Computed values

r2SCAN meta-GGA gives B4 V2 Zr1 (Immm, orthorhombic) an average Zr Bader charge of 1.67 e, an average V Bader charge of 1.11 e and an average B Bader charge of -0.97 e. r2SCAN shifted to the HSE06 gap predicts that Cu1 K1 O1 (I4/mmm, tetragonal) has a photon energy hν at the 1 per micron onset of direct absorption of 3.10 eV, a calculated absorption onset energy minus bandgap of 0.20 eV, a photon energy hν at the 10 per micron onset of direct absorption of 3.95 eV, an α_dir(589 nm) of 0.00 per μm and a photovoltaic efficiency limit of a 0.5 μm film from direct optical transitions of 3.3 %. r2SCAN+U+rVV10 predicts that Co3MnO8 (R-3m) has a splitting between the top valence band and the next same-spin band of 0.07 eV. r2SCAN+rVV10 gives Ba3 Pt1 (Cmcm, orthorhombic) an unscreened Drude plasma energy of 1.79 eV, a lowest bulk plasmon energy of 7.33 eV, a LSPR quality factor −ε′/ε″ (λ = 633 nm) of 0.49, a solar absorptance of an opaque sample of 47 %, a visible light transmission (VLT) through a 10 nm film of 49 % and a bandwidth of hyperbolic dispersion of 0.00 eV. r2SCAN meta-GGA predicts that Ni2 Sc3 Si3 (Cmcm, orthorhombic) has a Sc 3d partial density of states at the Fermi level per eV per Sc atom of 0.42, a Ni 3d partial density of states at the Fermi level per eV per Ni atom of 0.28 and a Si 3p partial density of states at the Fermi level per eV per Si atom of 0.16. r2SCAN meta-GGA predicts that Al5 C3 N1 (P63/mmc, hexagonal) has a DOS effective mass md* of the conduction band of 0.84 m₀, an effective density of states at the conduction band edge at 300 K of 1.9e+19 per cm³, an energy separation between the two lowest conduction bands of 0.08 eV, a hole eff. mass of 1.8 m₀, a mdh* of 3.1 m₀ and a NV (300 K) of 1.4e+20 per cm³. r2SCAN meta-GGA predicts that Sc4Fe7Ge6 (Im-3m) has a L* value of 76, an a* (CIELAB colour) of 0.00, a CIELAB b* of 7 and a C* (CIELAB color) of 7. r2SCAN meta-GGA predicts that Al1 Fe1 Hf1 Rh1 (F-43m, cubic) has a NN Fe–Al separation of 2.66 Å, a NN Hf–Fe separation of 2.66 Å and a NN Hf–Rh separation of 2.66 Å. r2SCAN meta-GGA gives Ir2 Ni3 Sr1 (Cmcm, orthorhombic) a zz component of the Sr electric-field-gradient tensor in its principal axis system of -6.48 ×10²¹ V/m², an EFG asymmetry parameter η at the Sr site of 0.16, a Sr quadrupolar coupling magnitude of 47.8 MHz and a highest zero-field quadrupole resonance frequency of the Sr nuclei of 7.94 MHz. r2SCAN+U gives MgVAs2O7 (P21/c) a NN V–O separation of 1.63 Å, a NN As–O separation of 1.68 Å and a NN Mg–O separation of 2.01 Å. r2SCAN meta-GGA gives Cu1 O4 W1 (P-1, triclinic) a K0 of 84 GPa. As measured, Cu1 O4 W1 (P-1) has a bulk modulus of 139 GPa (triclinic cuproscheelite, high-pressure powder x-ray diffraction). r2SCAN meta-GGA gives Bi1 Ga1 O3 (P21/c, monoclinic) an elastic constant C44 of 37.9 GPa, an elastic constant C55 of 12.5 GPa, an elastic constant C66 of 43.4 GPa, an elastic constant C15 of 10.1 GPa, an elastic constant C25 of 4.9 GPa and an elastic constant C35 of 7.7 GPa. r2SCAN meta-GGA predicts that Nb2 Ta1 (I4/mmm, tetragonal) has a mean atomic volume of 18.0 Å^3/atom. r2SCAN+rVV10 shifted to the HSE06 gap gives KNa2ScCl6 (R3) a photon energy hν at the 1 per micron onset of direct absorption of 5.81 eV, a calculated absorption onset energy minus bandgap of 0.01 eV, a photon energy hν at the 10 per micron onset of direct absorption of 5.83 eV, an α_dir(589 nm) of 0.00 per μm and a photovoltaic efficiency limit of a 0.5 μm film from direct optical transitions of 0.0 %. r2SCAN meta-GGA gives Bi2 Ru1 Zr6 (P-62m, hexagonal) a reflectivity for light of wavelength 450 nm of 47 %, a reflectivity for light of wavelength 550 nm of 51 %, a reflectivity for light of wavelength 633 nm of 54 % and a reflectivity for light of wavelength 650 nm of 54 %. r2SCAN meta-GGA gives ScWMo (Imma) a mean atoms-in-molecules (AIM) basin volume for Sc of 11.2 Å^3, a mean atoms-in-molecules (AIM) basin volume for W of 22.8 Å^3 and a mean atoms-in-molecules (AIM) basin volume for Mo of 20.7 Å^3. r2SCAN+rVV10 predicts that C12H22N2O3S (Pc, monoclinic) has a mean atomic volume of 8.5 Å^3/atom. r2SCAN meta-GGA predicts that ordered Sr0.5Ca0.5Zn (Fm-3m, cubic) has a wavelength at the reflectance minimum of 700 nm and a reflectance at the dip of 52 %. r2SCAN meta-GGA predicts that Ga1 In3 Sc12 (P4/mmm, tetragonal) has an interstitial electron count per f.u. of 0.63. r2SCAN meta-GGA gives ordered AuIn0.5Al0.5 (P21/m, monoclinic) an elastic constant C44 of 43.1 GPa, an elastic constant C55 of 14.6 GPa, an elastic constant C66 of 47.8 GPa, an elastic constant C15 of 19.1 GPa, an elastic constant C25 of 5.0 GPa and an elastic constant C35 of -11.4 GPa. r2SCAN meta-GGA gives Ni2 Sb1 Y2 (P4/mbm, tetragonal) an unscreened Drude plasma energy of 3.24 eV, a minimum Drude plasma frequency over polarization directions of 2.72 eV, a lowest bulk plasmon energy of 14.81 eV, a LSPR quality factor −ε′/ε″ (λ = 633 nm) of 0.07, a solar absorptance of an opaque sample of 43 % and a visible light transmission (VLT) through a 10 nm film of 25 %. r2SCAN meta-GGA predicts that Ba2 Ge1 Pd6 Te1 (C2/m, monoclinic) has a Ge quadrupolar coupling magnitude of 48.1 MHz, a highest zero-field quadrupole resonance frequency of the Ge nuclei of 7.67 MHz, a zz component of the Te electric-field-gradient tensor in its principal axis system of 17.9 ×10²¹ V/m² and an EFG asymmetry parameter η at the Te site of 0.95. r2SCAN meta-GGA predicts that La6CoPtIn2 (P-1) has a net spin moment of 0.00 μB/atom. HSE06 + spin-orbit coupling gives Cu2 Ge1 Hg1 Se3 Te1 (Cm, monoclinic) an average electron effective mass of 0.07 m₀.